Computed values

* CdMg9O12Zn2 (C2/m, No. 12): vdW-DF (remark: doubtful: it includes the strain energy of another functional's geometry) ΔE_mix vs. R-3m Mg3ZnO4 and R-3m Mg3CdO4 10.22 meV atom⁻¹
* layered LiO2Ti, neutral O-site vacancy, 28 atoms per supercell: DFT-r2SCAN density of states within about 0.4 eV of the Fermi energy 0.386 states/eV per atom
* AsNbPTa (Imm2, No. 44): PET-OMat-S (machine-learned potential) bulk elastic modulus 181 GPa
* CdHgS2 (Pmn21, No. 31), (1 0 0) facet, 6.3 Å thick: DFT-r2SCAN mean nearest-neighbour distance 2.478 Å, slab thickness between the outermost nuclei 4.461 Å, smallest interatomic separation 2.435 Å
* Ge2SiSn (Pmn21, No. 31): DFT-PBEsol a-axis lattice constant 4.105 Å, lattice parameter b 8.235 Å, c lattice constant 5.821 Å
* AsB6P2Sb3 (P31m, No. 157): DFT-PBE (remark: doubtful: the gap is so narrow that the bands may be inverted) conduction-band effective mass 0.34 m_e
* Bi2Sb2Se3Te3 (Pm): r2SCAN+D4 conduction-band effective mass 0.15 m_e
* BiGeSbTe4, neutral Bi on the Te site (next to 3 Bi) in a sheet, 28-atom supercell, elemental reference states: PET-OMat-S (machine-learned potential) formation enthalpy 0.62 eV
* SnSi2Ge2 (Cm): DFT-r2SCAN mean separation ⟨d⟩ between germanium and its 4 closest neighbors 2.471 Å, mean separation ⟨d⟩ between silicon and its 4 closest neighbors 2.462 Å
* Cu: MACE-MPA-0 (machine-learned potential) mean atomic volume 12.1 Å3/atom; vs measured: volume 11.60 Å³/atom (diffraction)
* PbSiC2 (P3m1), neutral Li interstitial, 36-atom cell: DFT-r2SCAN calculated highest occupied to lowest unoccupied eigenvalue gap 0.000 eV
* AsGaInSb (R3m, No. 160), (11-20) facet, 8.5 Å thick: DFT (LDA) valence band maximum below the vacuum level 4.94 eV
* HfO4W (Pc, No. 7), N dopant on an O site (site 4 of 4), substitution level 1/16: DFT-PBE density of states within about 0.4 eV of the Fermi energy 0.379 states/eV per atom
* GaSb, (1 1 0) facet, 13.2 Å thick: rev-vdW-DF2 (remark: doubtful: it includes the strain energy of another functional's geometry) surface energy γ 0.56 J/m^2
* Ti2HfCN2 (Immm), (010) surface, 8.9 Å film: DFT-PBE surface energy γ 1.32 J/m^2
* beta-TaNO (P21/c), (001) surface, 5.1 Å film: DFT (LDA) valence band maximum below the vacuum level 7.16 eV